Calculated properties

* In2SeS in P63mc, no. 186: HSE06@PBE theoretical energy gap 1.22 eV
* InGaS2 in R3m, sheet, 1 layer: GGA-PBEsol theoretical energy gap 1.91 eV
* 3C-gallium(III) phosphide: GGA-PBE theoretical energy gap 1.58 eV [expt.: band gap 2.26 eV (approximate)]
* B1 strontium telluride, (110)-oriented surface, 18.7-Å-thick slab: HSE06+D3(BJ) theoretical energy gap 2.17 eV [expt.: bulk SrTe (Fm-3m): smallest direct gap 3.6 eV (optical spectroscopy)]
* Ta2AsP in P-6m2, no. 187, (11-20)-oriented surface, 6.6-Å-thick slab: revPBE theoretical energy gap 0.00 eV
* LiHg3, film with its surfaces parallel to the (0001) planes, approximately 7 Å thick, with Cu on the outermost Hg sites: LDA theoretical energy gap 0.00 eV
* BiSbBr6 in R3, no. 146, 2D slab, 3-layer stack: r2SCAN+rVV10 theoretical energy gap 2.70 eV
* chalcopyrite CdSiAs2 in I-42d: HSE06@PBE theoretical energy gap 1.29 eV [expt.: band gap 1.6 eV (chalcopyrite, 298 K)]
* spinel magnesium indium oxide: HSE06@PBE theoretical energy gap 3.25 eV
* GaB2N2As in Cm, no. 8, (010)-oriented surface, 9.1-Å-thick slab: PBE+D3(BJ) (remark: doubtful: the cells may differ in a second way, such as a distortion that only some of them made, so their differences needn't come from the stated change) theoretical energy gap 1.21 eV
* ZrSSe in P3m1, no. 156, 2D slab, 3-layer stack: HSE06@PBE (remark: doubtful: differences from other cells or methods may come from unequal k-meshes, smearings or other settings) theoretical energy gap 1.31 eV [expt.: ZrSSe (P-3m1): band gap 1.46 eV (single crystal, n-type, approximate)]
* Hf2S2SeTe, 2D slab: HSE03 theoretical energy gap 0.43 eV
* CoPt, film with its surfaces parallel to the (001) planes, ~9 Å thick ({311} of the parent cubic lattice), outermost Pt replaced by Ir: GGA-PBEsol theoretical energy gap 0.00 eV
* TiMoN2, film with its surfaces parallel to the (10-10) planes, approximately 7 Å thick, with P on the outermost N sites: GGA-PBEsol theoretical energy gap 0.00 eV
* rocksalt sodium fluoride: r2SCANh theoretical energy gap 7.98 eV [expt.: band gap 11.0 eV]
* B1 lithium chloride, (001)-oriented surface, 10.3-Å-thick slab: HSE theoretical energy gap 7.04 eV [expt.: bulk LiCl (Fm-3m): band gap 9.4 eV]
* zincblende aluminum nitride, (110)-oriented surface, 6.2-Å-thick slab: PBE0@PBE theoretical energy gap 4.43 eV [expt.: bulk AlN (zincblende, F-43m): band gap 5.34 eV]
* wurtzite ZnTe in P63mc, (10-10) surface, 11.1 Å film: PBE0@PBE theoretical energy gap 3.27 eV [expt.: ZnTe (P63mc): band gap 2.3 eV (nanostructure, micro-photoluminescence of single nanowires at room temperature)]
* Si3C2Ge in C2, no. 5: GGA-PBEsol theoretical energy gap 0.35 eV
* In2GaAl2P5 in Cm, no. 8: HSE06@PBE theoretical energy gap 2.21 eV
* Sc2TiSiO7 in Cm, no. 8, (010)-oriented surface, 13.0-Å-thick slab: HSE theoretical energy gap 5.58 eV
* Sr3ZrSn2O9 in Cmmm, no. 65: r²SCAN theoretical energy gap 3.37 eV
* MgZnO2 in P-4m2, no. 115: GW (G0W0 from PBE) theoretical energy gap 3.28 eV [expt.: Mg0.5Zn0.5O (alloy): band gap 4.5 eV (film)]
* alpha-germanium monosulfide, 2D slab, 2-layer stack: HSE06@PBE theoretical energy gap 2.11 eV [expt.: GeS (Pnma): band gap 1.6 eV (nanostructure, 60 layers, absorption edge)]
* Y2NiPtSb2 in P-4m2: PBE+U theoretical energy gap 0.00 eV
* Cs2SnBrCl5 in I4mm, no. 107: GGA-PBEsol theoretical energy gap 2.19 eV
* CoPdSi2 in P21, no. 4, (100)-oriented surface, 13.9-Å-thick slab: r²SCAN theoretical energy gap 0.00 eV
* rutile hafnium dioxide in P42/mnm, no. 136, (001)-oriented surface, 4.9-Å-thick slab: HSE06@PBE theoretical energy gap 4.11 eV [expt.: bulk HfO2 (monoclinic, P21/c): band gap 5.7 eV]
* In2AlGaO6 in Cm: HSE06@PBE theoretical energy gap 3.51 eV
* monoclinic cobalt diantimonide, (001)-oriented surface, 8.8-Å-thick slab: GGA-PBE theoretical energy gap 0.00 eV [expt.: bulk CoSb2 (P21/c): band gap 0.17 eV (thermal gap)]
* K8Ag2Au2Bi3Sb in Cm, no. 8: GGA-PBE theoretical energy gap 0.92 eV
* NiCu2 in Immm, (010) surface, 9.0 Å film: GGA-PBEsol theoretical energy gap 0.00 eV